Calculated properties

Experimentally, CuS (P63/mmc) has a volume of 17.01 Å³/atom (diffraction).
Task: estimate the rev-vdW-DF2 result for CuS (space group #216).
Answer: volume per atom 17.4 Å³ per atom

Q: What does PBEsol give for Y2NP (space group R-3m) (+0.8% uniaxial strain along [1-100])?
A: The volume per atom is 17.9 Å³ per atom.

Task: estimate the PBE result for Nb$_4$ZrCN$_4$ (space group #160) (pressure: 7.5 GPa).
Answer: volume per atom 10.9 Å³ per atom

Q: What does PBE give for NaMn$_7$O$_7$F (space group #156) (uniaxial [0001] strain of +0.8%) (remark: not the ground state)?
A: The volume per atom is 14.1 Å³ per atom.

Task: estimate the MACE-MPA-0 (machine-learned potential) result for MgPb$_2$Se$_2$Te (space group #44).
Answer: volume per atom 29.1 Å³ per atom

Measurements on NiCl2 (R-3m) find a volume of 20.31 Å³/atom (diffraction).
Task: estimate the rev-vdW-DF2 result for NiCl$_2$ (space group #164).
Answer: volume per atom 19.3 Å³ per atom

Task: estimate the GFN1-xTB (tight binding) result for cubic Ti$_2$C ((001) plane strained biaxially by +1.5%).
Answer: volume per atom 12.9 Å³ per atom

In the lab, ZnSiO3 (C2/c) shows a volume of 11.05 Å³/atom (diffraction).
Task: estimate the PET-OMat-S (machine-learned potential) result for ZnSiO$_3$ (space group #161).
Answer: volume per atom 8.7 Å³ per atom

Q: What does SevenNet-l3i5 (machine-learned potential) give for SrMgGe (space group #216)?
A: The volume per atom is 29.4 Å³ per atom.

Q: What does EAM (force field) give for TiCoNi2Al2 (space group P3m1)?
A: The volume per atom is 13.7 Å³ per atom.

Q: What does PET-OMat-S (machine-learned potential) give for MgSnSeTe (space group #160)?
A: The volume per atom is 27.4 Å³ per atom.

Task: estimate the PET-OMat-S (machine-learned potential) result for CoNiSi (space group P3m1).
Answer: volume per atom 10.8 Å³ per atom

Experimentally, BaMnSb2 (I4/mmm) has a volume of 31.22 Å³/atom (diffraction).
Q: What does MACE-MPA-0 (machine-learned potential) give for BaMnSb2 (space group I4/mmm)?
A: The volume per atom is 30.8 Å³ per atom.

Q: What does SevenNet-l3i5 (machine-learned potential) give for WMoN$_2$ (space group #164) ((0001) plane strained biaxially by +2.4%)?
A: The volume per atom is 10.6 Å³ per atom.

Q: What does SevenNet-l3i5 (machine-learned potential) give for HfMo$_2$N$_3$ (space group #187)?
A: The volume per atom is 10.7 Å³ per atom.

Q: What does SevenNet-l3i5 (machine-learned potential) give for LiNiO6Br (space group P312)?
A: The volume per atom is 10.8 Å³ per atom.

Task: estimate the PBE result for Hf$_3$Nb$_3$Al$_2$C$_4$ (space group #164) (uniaxial [0001] strain of -1.5%).
Answer: volume per atom 14.3 Å³ per atom

Task: estimate the GFN1-xTB (tight binding) result for Pb5STe4 (space group I4/mmm) (-1% biaxial strain in the (001) plane).
Answer: volume per atom 28.2 Å³ per atom

When LiBr (Fm-3m) is measured, the volume is 20.81 Å³/atom (diffraction).
Task: estimate the PET-OMAD-S (machine-learned potential) result for rock-salt LiBr (space group Fm-3m).
Answer: volume per atom 19.8 Å³ per atom

Task: estimate the PBEsol result for LaPd$_2$Ge$_2$ (space group #139).
Answer: volume per atom 18.9 Å³ per atom

Task: estimate the PET-OMat-S+D3(BJ) (machine-learned potential) result for Ba$_2$ZrTiO$_6$ (space group #123) (uniaxial [001] strain of -0.5%).
Answer: volume per atom 13.9 Å³ per atom

Task: estimate the PET-OMat-S (machine-learned potential) result for CrMoN$_2$ (space group #25).
Answer: volume per atom 9.2 Å³ per atom

Q: What does r²SCAN+D3(BJ) give for WMo3STe7 (space group Pm)?
A: The volume per atom is 24.8 Å³ per atom.

Q: What does r2SCAN give for V$_6$BC$_3$ (space group #38)?
A: The volume per atom is 9.3 Å³ per atom.